DFT results

formula, symmetry, system, method, remark, result, measured
Sc5Bi, Cmmm, -, MACE-MPA-0 (machine-learned potential), -, lowest optical phonon frequency at Γ (imaginary shown as negative) 89.55 1/cm, -
orthorhombic Li2MnSiO4 (dilithium manganese silicate), Pmn2_1, -, r2SCAN, -, largest on-site spin moment 4.226 μ_B, -
tetragonal YAu2, I4/mmm, "Zn(Au), substituted fraction x = 1/18", HSE06, -, substitution energy E_sub 0.82 eV, -
rhombohedral Mg4YCu2 (10-11) surface, R-3m, 8.1 Å thin film, PBEsol, -, specific surface energy 0.99 J/m², -
orthorhombic Nb2Rh3Ni3, Pmmm, "Rh(Ni)^{×} (next to 4 Nb, 4 Ni and 4 Rh), 32-atom host supercell", r2SCAN, -, mean density of states in a window of roughly ±0.4 eV centred on E_F 0.620 states/eV per atom, -
hexagonal IrB (iridium monoboride), P-6m2, "C(B), substituted fraction x = 1/18", HSE06, -, mean density of states in a window of roughly ±0.4 eV centred on E_F 0.254 states/eV per atom, -
rhombohedral Rh2Ni3 (10-11) surface, R-3m, 4.5 Å thin film, SevenNet-l3i5 (machine-learned potential), -, specific surface energy 1.94 J/m², -
Ti2CN, P-1, "Si substituting for C (site 1 of 2), 1 in 6", r2SCAN, -, mean density of states in a window of roughly ±0.4 eV centred on E_F 0.330 states/eV per atom, -
tetragonal Au9Ag2Sn, P4/mmm, "Sn(Ag)^{×}, 24-atom host supercell", r2SCAN, -, mean density of states in a window of roughly ±0.4 eV centred on E_F 0.315 states/eV per atom, -
tetragonal BaIr2Sn2 (100) surface, P4/nmm, 9.1 Å thin film, r2SCAN+D3(BJ)-ATM, -, electron work function 3.60 eV, -
monoclinic HfSi2 (hafnium disilicide), C2/c, "Ni(Hf), substituted fraction x = 1/10", PBEsol, -, mean density of states in a window of roughly ±0.4 eV centred on E_F 0.244 states/eV per atom, -
tetragonal Nb5W4Mo (101) surface, P4/mmm, 9.4 Å thin film, r2SCAN, -, electron work function 3.89 eV, -
tetragonal CaCoPdGe2, I-4m2, "V(Pd)^{×}, 25-atom host supercell", HSE06, -, mean density of states in a window of roughly ±0.4 eV centred on E_F 0.339 states/eV per atom; spin polarization near the Fermi level 7.13 %; cell spin magnetic moment 7.944 μ_B; largest on-site spin moment 1.870 μ_B, -
MgCdZn2O4, P-42m, "Al substituting for Mg, 1 in 4", LDA, doubtful: it includes the strain energy of another functional's geometry, substitution energy E_sub -0.87 eV, -
tetragonal ZrNi2Si2, I4/mmm, "Mn(Ni), substituted fraction x = 1/10", PBEsol, -, substitution energy E_sub 0.79 eV, -
SrCa2Al, -, "(110)-oriented film, ~8 Å thick, indexed on the ordered crystal's axes, outermost Ca replaced by La", AM05, -, electron work function 2.09 eV, -
rhombohedral V4Pt, R-3m, -, MEAM (force field), without LO-TO splitting, highest-frequency Γ mode without LO–TO splitting 266 1/cm, -
tetragonal monostrontium ruthenate, I4/mcm, "Lu(Ru), substituted fraction x = 1/8", HSE06, -, cell spin magnetic moment 15 μ_B; largest on-site spin moment 1.605 μ_B, -
hexagonal Ti3Ir2Ge3, P-62m, "Si(Ge), substituted fraction x = 1/9", PBEsol, -, mean density of states in a window of roughly ±0.4 eV centred on E_F 0.610 states/eV per atom, -
cubic BaCuSi, P2_13, -, PET-MAD-S 1.6 (machine-learned potential), -, lowest optical phonon frequency at Γ (imaginary shown as negative) 68.73 1/cm, -
HfTiNi2Si2, R3m, "(11-20) surface, 4.0 Å film", LDA, doubtful: it includes the strain energy of another functional's geometry, specific surface energy 2.50 J/m², -
Ba2Au3AgGa4, C222, "Ca substituting for Ba, 1 in 6", HSE06, -, mean density of states in a window of roughly ±0.4 eV centred on E_F 0.436 states/eV per atom, -
Y2IrIn, P4/mmm, "(110) surface, 4.9 Å film", HSE06, doubtful: it includes the strain energy of another functional's geometry, specific surface energy 0.98 J/m², -
tetragonal MgAu7Al2, I4/mmm, -, PBEsol, -, bulk modulus K 126 GPa, -
trigonal La2Pt3NiIn2, P3m1, "V(In)^{×} (next to 6 Pt), 32-atom host supercell, chemical potentials taken from the elemental phases", PET-OMat-S (machine-learned potential), -, defect formation energy 1.78 eV, -
rhombohedral Zn5SSe3Te, R3m, "As(S), substituted fraction x = 1/4", r2SCAN, -, substitution energy E_sub 1.93 eV, -
orthorhombic MnNi5 (100) surface, Cmmm, 5.2 Å thin film, vdW-DF-cx, -, electron work function 4.68 eV, -
monoclinic Bi2Se3O10, C2/c, "Si(Se) (3-fold site), substituted fraction x = 1/6", HSE06, -, a-axis length 16.48 Å; unit cell dimension b 7.609 Å; lattice parameter c 8.267 Å; average distance from the dopant site to its 3 nearest neighbors 1.612 Å; volumetric strain based on volume per atom 2.650 %, -
beta-UCdO4, -, "O(i)^{×}, 24-atom host supercell, chemical potentials taken from the elemental phases", r2SCAN, -, defect formation energy 1.14 eV, -
orthorhombic MgGePAs, I2_12_12_1, -, r2SCAN, -, atomic volume 23.3 A^3/atom, -
rhombohedral Bi2Se2Te, R3m, -, GW (G0W0@PBEsol), -, calculated energy band gap 0.63 eV, "Bi2Se2Te (alloy, R-3m): band gap = 0.25 eV (ARPES at 10-80 K)"
cubic HfRhNi4, F-43m, "Au(Rh), substituted fraction x = 1/4", r2SCAN, -, mean density of states in a window of roughly ±0.4 eV centred on E_F 1.067 states/eV per atom, -